First-principles data

| Crystal | Space group | observed | Functional | Result |
|---|---|---|---|---|
| hexagonal calcium platinum phosphide CaPtP | #194 | - | r2SCAN meta-GGA | D_calc 7.378 g/cm^3; avg. NN distance rNN 2.602 Å; length of lattice vector a 4.028 Å; unit-cell parameter c 8.527 Å; mean bond length between the Pt site and its 3 nearest neighbours 2.325 Å |
| monoclinic SnCdPAs | #9 | - | HSE06 hybrid DFT | D_calc 5.204 g/cm^3; avg. NN distance rNN 2.560 Å; length of lattice vector a 8.540 Å; b-axis lattice constant 8.543 Å; unit-cell parameter c 7.258 Å; conventional unit-cell parameter β 125.7 degrees |
| rhombohedral LiNO3 | #155 | LiNO3 (R-3c): density 2.38 g/cm³ (298 K) | GGA-PBEsol | D_calc 2.278 g/cm^3; avg. NN distance rNN 1.441 Å; length of lattice vector a 4.665 Å; unit-cell parameter c 8.000 Å; mean bond length between the Li site and its 6 nearest neighbours 2.179 Å |
| monoclinic Li2SrGeS2Se2 | #5 | - | r2SCAN meta-GGA | D_calc 3.625 g/cm^3; avg. NN distance rNN 2.426 Å; length of lattice vector a 10.38 Å; b-axis lattice constant 6.728 Å; unit-cell parameter c 6.731 Å; conventional unit-cell parameter β 129.4 degrees |
| R-Nb2O5 | C2/m | Nb2O5 (phase not stated): density 4.47 g/cm³ | rVV10 | D_calc 4.375 g/cm^3; avg. NN distance rNN 1.876 Å; length of lattice vector a 13.06 Å; b-axis lattice constant 3.855 Å; unit-cell parameter c 4.009 Å; conventional unit-cell parameter β 90.67 degrees |
| cubic Zn3Te2Cl2 | #199 | - | r2SCAN meta-GGA | D_calc 4.718 g/cm^3; avg. NN distance rNN 2.554 Å; length of lattice vector a 9.026 Å; mean bond length between the Zn site and its 4 nearest neighbours 2.556 Å |
| orthorhombic scandium silver zirconium sulfide ScAgZrS4 | #74 | - | r2SCAN meta-GGA | D_calc 3.997 g/cm^3; avg. NN distance rNN 2.523 Å; length of lattice vector a 7.588 Å; b-axis lattice constant 7.593 Å; unit-cell parameter c 10.74 Å; mean bond length between the Zr site and its 6 nearest neighbours 2.577 Å |
| cubic ordered Cd0.75Hg0.25S | #215 | - | r2SCAN meta-GGA | D_calc 5.394 g/cm^3; avg. NN distance rNN 2.550 Å; length of lattice vector a 5.897 Å; average nearest-neighbor distance around Cd (CN = 4) 2.547 Å; average nearest-neighbor distance around Hg (CN = 4) 2.572 Å |
| Ba3HfSnPbO9 | P3m1 | - | r2SCAN meta-GGA | D_calc 7.946 g/cm^3; avg. NN distance rNN 2.249 Å; length of lattice vector a 5.932 Å; unit-cell parameter c 7.271 Å; mean bond length between the Pb site and its 6 nearest neighbours 2.154 Å |
| orthorhombic Ta-V-W-Ru compound TaV3WRu | #44 | - | r2SCAN meta-GGA | D_calc 11.84 g/cm^3; avg. NN distance rNN 2.634 Å; length of lattice vector a 4.318 Å; b-axis lattice constant 4.324 Å; unit-cell parameter c 18.59 Å; average nearest-neighbor distance around Ta (CN = 14) 2.840 Å |
| tetragonal ordered HgTe0.5Se0.5 | #115 | - | GGA-PBEsol | D_calc 7.980 g/cm^3; avg. NN distance rNN 2.711 Å; average nearest-neighbor distance around Te (CN = 4) 2.796 Å; average nearest-neighbor distance around Se (CN = 4) 2.683 Å |
| tetragonal RbClF | #139 | - | r2SCAN meta-GGA | D_calc 3.132 g/cm^3; avg. NN distance rNN 2.420 Å; length of lattice vector a 3.981 Å; unit-cell parameter c 18.72 Å; mean bond length between the Rb site and its 5 nearest neighbours 2.817 Å |
| orthorhombic calcium yttrium copper selenide CaYCuSe3 | #63 | - | HSE06 hybrid DFT | D_calc 5.084 g/cm^3; avg. NN distance rNN 2.613 Å; length of lattice vector a 4.004 Å; b-axis lattice constant 13.20 Å; unit-cell parameter c 10.62 Å; mean bond length between the Ca site and its 6 nearest neighbours 3.037 Å |
| Sn2CuIn | P4/mmm | - | r2SCAN meta-GGA | D_calc 7.583 g/cm^3; avg. NN distance rNN 3.165 Å; length of lattice vector a 4.476 Å; unit-cell parameter c 4.545 Å; mean bond length between the Sn site and its 12 nearest neighbours 3.181 Å |
| rhombohedral Ni-Au-Al compound NiAuAl2 | #160 | - | r2SCAN meta-GGA | D_calc 8.711 g/cm^3; avg. NN distance rNN 2.551 Å; length of lattice vector a 2.865 Å; unit-cell parameter c 24.90 Å; mean bond length between the Au site and its 12 nearest neighbours 2.785 Å |
| chalcopyrite InLiSe2 | #122 | a = 5.807, c = 11.81 Å (powder); InLiSe2 (orthorhombic, Pna21): density 4.47 g/cm³ | r2SCAN meta-GGA | D_calc 4.411 g/cm^3; avg. NN distance rNN 2.566 Å; length of lattice vector a 5.992 Å; unit-cell parameter c 11.73 Å; mean bond length between the In site and its 4 nearest neighbours 2.599 Å |
| monoclinic ordered HfSe1.75S0.25 | #8 | - | r2SCAN+rVV10 | D_calc 7.123 g/cm^3; avg. NN distance rNN 2.636 Å; length of lattice vector a 25.84 Å; b-axis lattice constant 3.739 Å; unit-cell parameter c 6.471 Å; conventional unit-cell parameter β 104.5 degrees |
| Cs2NaAlH6 | Fm-3m | - | r2SCAN meta-GGA | D_calc 3.372 g/cm^3; avg. NN distance rNN 2.115 Å; length of lattice vector a 8.591 Å; mean bond length between the Al site and its 6 nearest neighbours 1.790 Å |
| Pd7Sb | Fm-3m | - | r2SCAN meta-GGA | D_calc 11.59 g/cm^3; avg. NN distance rNN 2.800 Å; length of lattice vector a 7.919 Å; mean bond length between the Sb site and its 12 nearest neighbours 2.800 Å |
| SnI4 | P-43m | SnI4 (cubic, Pa-3): density 4.473 g/cm³ (273 K) | HSE06+D3 | D_calc 3.873 g/cm^3; avg. NN distance rNN 2.672 Å; length of lattice vector a 6.452 Å; avg. 1NN shell distance (I site) 2.672 Å |
| orthorhombic ordered SrNiSi0.5Ge2.5 | #38 | - | r2SCAN meta-GGA | D_calc 6.086 g/cm^3; avg. NN distance rNN 2.526 Å; length of lattice vector a 6.148 Å; b-axis lattice constant 6.151 Å; unit-cell parameter c 9.870 Å; average nearest-neighbor distance around Si (CN = 4) 2.566 Å |
| tetragonal NiYSiN | #129 | - | r2SCAN meta-GGA | D_calc 5.819 g/cm^3; avg. NN distance rNN 2.012 Å; length of lattice vector a 3.633 Å; unit-cell parameter c 8.201 Å; mean bond length between the Y site and its 5 nearest neighbours 2.522 Å |
| CrSbF6 | R-3 | - | r2SCAN meta-GGA | D_calc 4.145 g/cm^3; avg. NN distance rNN 1.950 Å; mean bond length between the Cr site and its 6 nearest neighbours 1.914 Å |
| orthorhombic tin tantalum germanide SnTaGe2 | #26 | - | r2SCAN meta-GGA | D_calc 8.313 g/cm^3; avg. NN distance rNN 2.624 Å; length of lattice vector a 3.941 Å; b-axis lattice constant 8.397 Å; unit-cell parameter c 5.372 Å; mean bond length between the Ta site and its 4 nearest neighbours 2.640 Å |